{"formula": "ordered Ge0.25Si0.75 (11-20)", "sg": "P3m1, #156", "case": "7.7 Å thick hydrogen-passivated film", "xc": "DFT (LDA)", "computed E_g^dir [eV]": 1.947}
{"formula": "In2WO6 (001)", "sg": "P42/mnm, #136", "case": "t_film = 19.3 Å", "xc": "WC", "computed E_g^dir [eV]": 1.150}
{"formula": "K2PtF6 (potassium hexafluoroplatinate)", "sg": "P-3m1, #164", "case": "(10-10) face, t_film = 10.2 Å", "xc": "HSE06@PBE", "computed E_g^dir [eV]": 4.676}
{"formula": "thortveitite-type indium digermanate (110)", "sg": "C2/m, #12", "case": "t_film = 16.0 Å", "experiment": "bulk In2Ge2O7 (C2/m): band gap 4.43 eV", "xc": "DFT-PBE", "computed E_g^dir [eV]": 1.647}
{"formula": "SnPtS2Se2", "sg": "P2/m, #10", "xc": "HSE06@PBE", "computed E_g^dir [eV]": 1.089}
{"formula": "CdHgSeTe (11-20)", "sg": "R3m, #160", "case": "t_film = 6.7 Å", "xc": "HSE06+D3(BJ)", "computed E_g^dir [eV]": 1.688}
{"formula": "InAlO3 (11-20)", "sg": "R3m, #160", "case": "t_film = 6.5 Å", "xc": "WC", "computed E_g^dir [eV]": 1.659}
{"formula": "γ-GaSe", "sg": "R3m", "case": "sheet, 2 layers", "experiment": "GaSe (R3m): band gap 3.5 eV (film, doped, 1 layer, 77 K, Scanning tunnelling spectroscopy)", "xc": "r2SCAN+D3(BJ)", "computed E_g^dir [eV]": 2.000}
{"formula": "W2MoS6", "sg": "Cm, #8", "xc": "HSE06@PBE", "computed E_g^dir [eV]": 1.864}
{"formula": "Cd2P3I (001)", "sg": "C2/c, #15", "case": "t_film = 7.4 Å", "experiment": "bulk Cd2P3I (Cc): band gap 1.83 eV", "xc": "DFT-PBEsol", "computed E_g^dir [eV]": 0.361}
{"formula": "SiGeN2O (100)", "sg": "P21, #4", "case": "t_film = 9.7 Å", "xc": "DFT-PBE", "computed E_g^dir [eV]": 2.830}
{"formula": "W2SSe2Te", "sg": "Cm, #8", "case": "two-dimensional structure, layer count 1", "xc": "r2SCAN+D3(BJ)", "computed E_g^dir [eV]": 1.579}
{"formula": "LiBiO3 (lithium bismuthate)", "sg": "R-3c, #167", "case": "(11-20) face, t_film = 8.1 Å", "experiment": "bulk LiBiO3 (Pccn): optical gap 1.8 eV (diffuse reflectance)", "xc": "DFT-PBEsol", "computed E_g^dir [eV]": 0.275}
{"formula": "CdScInO4 (11-20)", "sg": "R3m, #160", "case": "t_film = 8.7 Å", "xc": "DFT-PBE", "computed E_g^dir [eV]": 1.490}
{"formula": "BP (boron monophosphide)", "case": "(110) surface slab, thickness ≈ 8 Å, N substituted for the outermost P", "xc": "DFT (LDA)", "computed E_g^dir [eV]": 0.853}
{"formula": "ordered GeS0.5Se0.5", "sg": "P21/m, #11", "case": "two-dimensional structure, number of layers: 3", "experiment": "bulk GeS0.5Se0.5 (alloy, Pnma): smallest direct gap 1.38 eV (polarised absorption and photoreflectance)", "xc": "rev-vdW-DF2", "computed E_g^dir [eV]": 1.171}
{"formula": "WMoS2Se2", "sg": "Pm, #6", "experiment": "WMoS2Se2 (alloy, P63/mmc): optical gap 1.74 eV (nanostructure, UV-Vis absorbance)", "xc": "HSE06@PBE", "computed E_g^dir [eV]": 1.917}
{"formula": "Ga2O3 (gallium sesquioxide)", "case": "(100) surface slab, thickness ≈ 12 Å, Al substituted for the outermost Ga", "xc": "SCAN", "computed E_g^dir [eV]": 2.887}
{"formula": "3C-SiC", "sg": "F-43m", "case": "(110) surface, 13.9 Å film, hydrogen-capped", "experiment": "bulk SiC (cubic, F-43m): smallest direct gap 6.0 eV (300 K)", "xc": "HSE06@PBE", "computed E_g^dir [eV]": 2.685}
{"formula": "chalcopyrite silver gallium disulfide (110)", "sg": "I-42d, #122", "case": "t_film = 4.0 Å", "experiment": "bulk AgGaS2 (I-42d): band gap 2.7 eV (77 K, photoluminescence excitation)", "xc": "HSE06@PBE", "computed E_g^dir [eV]": 3.754}
{"formula": "1T-HfSe2", "sg": "P-3m1", "case": "sheet, 1 layer", "experiment": "bulk HfSe2 (1T, P-3m1): smallest direct gap 2.02 eV (reflectivity)", "xc": "rVV10", "computed E_g^dir [eV]": 1.462}
{"formula": "Mg2ZnS3 (11-20)", "sg": "P-3m1, #164", "case": "t_film = 3.6 Å", "xc": "DFT-PBEsol", "computed E_g^dir [eV]": 1.963}
{"formula": "Bi3SbSeTe5", "sg": "Cm, #8", "case": "two-dimensional structure, number of layers: 3", "xc": "DFT (LDA)", "computed E_g^dir [eV]": 0.279}
{"formula": "SiO2 (silicon(IV) oxide)", "case": "(0001) surface slab, thickness ≈ 7 Å, S substituted for the outermost O", "xc": "DFT (r2SCAN)", "computed E_g^dir [eV]": 3.298}